DFT results

[PBE] In2SeS, 2D form (remark: without LO-TO splitting): highest zone-center phonon = 260 cm-1
[r2SCAN] Ga4PAs3 (Cm) (remark: without LO-TO splitting): highest zone-center phonon = 348 cm-1
[SevenNet-l3i5 (machine-learned potential)] VMoCo2Si2 (P-4m2) (remark: without LO-TO splitting): highest zone-center phonon = 396 cm-1
[PET-OMat-S (machine-learned potential)] W2CoCu (P4/mmm) (remark: without LO-TO splitting): highest zone-center phonon = 225 cm-1
[PBE] LiCaAgAl (F-43m), under 7.5 GPa pressure (remark: without LO-TO splitting): highest zone-center phonon = 359 cm-1
[r2SCAN] SnSi3 (P-4m2), keeping the GeSi3 lattice (remark: without LO-TO splitting): highest zone-center phonon = 540 cm-1
[PBE] anatase TiO2, +1% uniaxial deformation along [110] (remark: without LO-TO splitting): highest zone-center phonon = 596 cm-1 [measured: unstrained TiO2 (anatase, I41/amd): highest zone-centre phonon = 639 cm⁻¹ (powder, Raman)]
[MACE-MPA-0 (machine-learned potential)] PtRuNi2Si4 (Pm) (remark: without LO-TO splitting): highest zone-center phonon = 372 cm-1
[MACE-MPA-0 (machine-learned potential)] cubic CaTiO3 (remark: without LO-TO splitting): highest zone-center phonon = 562 cm-1
[PBEsol] TaNbC2 (P-6m2), on the lattice of TaNbN2 (remark: without LO-TO splitting): highest zone-center phonon = 744 cm-1
[CHGNet 0.3.0 (machine-learned potential)] Pb4Se3S (Pm-3m) (remark: without LO-TO splitting): highest zone-center phonon = 56 cm-1
[LDA] CdZnSSe (P3m1) (remark: without LO-TO splitting): highest zone-center phonon = 284 cm-1